Calculated properties

NiGaSe2 [P-4m2], under an applied pressure of 6 GPa | mBEEF | average DOS within approximately ±0.2 eV of the Fermi level: 0.594 states/eV per atom | avg. Fermi velocity vF: 3.183 10⁵ m/s
RbInBiH [R3m] | DFT (PBEsol) | ΔHf: -0.21 eV atom⁻¹
SnGeSSe [Pm], +0.75% shear, axes [100] and [001] | rev-vdW-DF2 | CBM effective mass: 0.25 m_e
Ca2CrO4 [I4/mmm] | WC | average DOS within approximately ±0.2 eV of the Fermi level: 0.345 states/eV per atom | electron spin polarization in an energy window around EF: 89.54 % | maximum local spin moment: 1.671 μB
TiMo4Al [C2/m], [001] axis strained uniaxially by -0.75% | PET-OMat-S (machine-learned potential) | atomic volume: 15.7 Å3/atom
Ru3Ga [Fm-3m] | DFT (PBEsol) | average DOS within approximately ±0.2 eV of the Fermi level: 0.901 states/eV per atom | avg. Fermi velocity vF: 2.318 10⁵ m/s | electron spin polarization in an energy window around EF: -13.23 % | Voigt–Reuss–Hill shear modulus: 58.69 GPa | Young's modulus E in the Hill approximation: 164.1 GPa | C11: 285.9 GPa
chalcopyrite zinc silicon arsenide, [001] axis strained uniaxially by +1.2% | r2SCAN meta-GGA | hole conductivity effective mass (directional harmonic mean): 0.220 m_e | ΔE vs. the undeformed cell: 0.767 meV per atom | axial stress under uniaxial loading (tensile positive): 1.010 GPa
Ba2PH [P4/nmm] | evGW0@r2SCAN | calculated VBM–CBM gap: 1.44 eV
C10H10O4S2 [P-1], under an applied pressure of 4 GPa | HSE06+D3 | calculated VBM–CBM gap: 3.63 eV
GdPd2In3 [P6/mmm] | DFT (PBEsol) | ρ_calc: 9.457 g/cm3 | mean nearest-neighbour (NN) spacing: 2.848 Å | unit-cell edge length a: 5.734 Å | cell length c: 4.407 Å | ⟨dNN⟩ (In site, 8-fold coordination): 2.811 Å
Ba2SOCl2 [C2] | HSE12s | calculated VBM–CBM gap: 3.64 eV
Ti2Mg3Al3 [Pmmm] | mBEEF | average DOS within approximately ±0.2 eV of the Fermi level: 0.457 states/eV per atom
Pt3Cu2 [R-3m], under an applied pressure of 5 GPa | HISS | average DOS within approximately ±0.2 eV of the Fermi level: 0.414 states/eV per atom
EuPd5 [P6/mmm], (0001) plane strained biaxially by +1% | DFT (PBEsol) | unit-cell edge length a: 5.339 Å | cell length c: 4.345 Å | ρ_calc: 10.59 g/cm3 | mean nearest-neighbour (NN) spacing: 2.733 Å | min. Pd–1NN distance: 2.664 Å | longest Pd–X distance (X = first-shell neighbor): 2.670 Å
Mo2W7 [P-3m1] | PET-OMat-S (machine-learned potential) | atomic volume: 16.1 Å3/atom
CsGa6 [Pm-3m] | r2SCAN meta-GGA | ρ_calc: 4.229 g/cm3 | mean nearest-neighbour (NN) spacing: 2.649 Å | unit-cell edge length a: 6.004 Å | ⟨dNN⟩ (Cs site, 24-fold coordination): 4.406 Å
Sn4SSe6Te [P3m1], [11-20] axis strained uniaxially by +4.5% | r2SCAN meta-GGA | calculated VBM–CBM gap: 0.00 eV
manganese(II) oxide [Cm], under an applied pressure of 2 GPa | DFT (PBEsol) | maximum local spin moment: 4.001 μB [lab value: MnO (Fm-3m) at ambient pressure: ordered moment = 5 μB (for Mn, neutron diffraction)]
LiICl2 [P63/mmc] | HSE06 hybrid DFT | calculated smallest direct gap: 2.102 eV | hole conductivity effective mass (directional harmonic mean): 0.957 m_e | median energy of optical transitions: 9.035 eV
Fe4CoGa5 [P4/mmm], (001) plane strained biaxially by -2% | BEEF-vdW | calculated VBM–CBM gap: 0.00 eV
orthorhombic iodine [Cmce] | HSE06+D3 | calculated smallest direct gap: 2.180 eV | hole conductivity effective mass (directional harmonic mean): 0.366 m_e [lab value: band gap = 1.3 eV]
In2Au4SbBi [F222] | r2SCAN meta-GGA (remark: doubtful: it includes the strain energy of another functional's geometry) | ΔE vs. Fmmm order: 1.644 meV per atom
MgHg3S2Se2 [R3m], (0001) plane strained biaxially by -1% | r2SCAN meta-GGA | perpendicular strain ε⊥ along the (0001) normal: 0.930 %
Rh2Pt7 [Fmmm], at the lattice parameters of Co2Pt7 | DFT (PBEsol) | mean nearest-neighbour (NN) spacing: 2.689 Å | ⟨dNN⟩ (Rh site, 12-fold coordination): 2.702 Å